Simulation summary

Formula, Symmetry, Case, Functional, Remark, Result, lab value
silver selenogallate, P-4m2, -, LDA, doubtful: it includes the strain energy of another functional's geometry, relative total energy (I-42d phase taken as zero) 32.54 meV per atom, -
Li2TlAlSe4, I-4, "-3% (001) biaxial strain, out-of-plane dimension fixed", r2SCAN, without LO-TO splitting, highest-frequency Γ mode without LO–TO splitting 414 cm-1, -
V3N2, R-3c, -, PBEsol, -, bulk elastic modulus 304 GPa, -
BaY3Al8, P3m1, -, PET-OMat-S (machine-learned potential), -, Voigt–Reuss–Hill shear modulus 49.02 GPa; polycrystalline Young's modulus (Hill) 117.6 GPa; elastic tensor component C11 136.9 GPa; elastic tensor component C12 31.98 GPa; elastic tensor component C13 35.33 GPa; elastic tensor component C33 109.9 GPa, -
WSSe, R3m, (0001) plane strained biaxially by +1.5%, GFN1-xTB (tight binding), doubtful: it relaxed to a cell whose proportions differ from the given one's by over 8%, lowest zone-center optical phonon frequency (negative if imaginary) 210.8 cm-1, -
Mg6Te5S, P31m, -, HSE06, -, computed energy band gap 3.13 eV, -
magnesium selenide, R3m, -, HSE06, -, computed energy band gap 3.63 eV, "MgSe (zinc blende, F-43m): band gap 4.05 eV (300 K)"
LaRh2SiAs, I4mm, -, r2SCAN, -, mass density 8.279 g cm⁻³; ⟨d_NN⟩ 2.567 Å; unit-cell parameter a 4.153 Å; c lattice constant 10.41 Å; average distance from the Rh site to its 4 nearest neighbors 2.461 Å, -
2H delafossite silver aluminium oxide, -, -, r2SCAN, -, unit-cell parameter a 2.880 Å; c lattice constant 12.26 Å; mass density 6.293 g cm⁻³; ⟨d_NN⟩ 1.966 Å; smallest first-neighbour distance of aluminum 1.917 Å; distance from Al to its farthest first-shell neighbor 1.917 Å, "a = 2.896, c = 12.219 Å (structure determination)"
TiW2Sn, Ama2, -, revTPSS, -, density of states N(E) averaged over approximately E_F ± 0.2 eV 0.431 states/eV per atom, -
BaPdZn2, R3m, -, HSE06, -, E_f -0.51 eV atom⁻¹, -
Y2In2S, R-3m, -, HSE06, -, density of states N(E) averaged over approximately E_F ± 0.2 eV 0.479 states/eV per atom, -
HfNb2O7, Pa-3, at a pressure of 6 GPa, PBEsol, -, computed direct band gap 4.252 eV, -
Fe3GaSi2, P6/mmm, -, PBEsol, -, bulk elastic modulus 178 GPa, -
MoPt2Au2, P-3m1, -, GW (G₀W₀@PBEsol), -, density of states N(E) averaged over approximately E_F ± 0.2 eV 0.774 states/eV per atom, -
Ta5Cr, P4/mmm, -, r2SCAN+rVV10, -, cell volume per atom 16.8 A^3/atom, -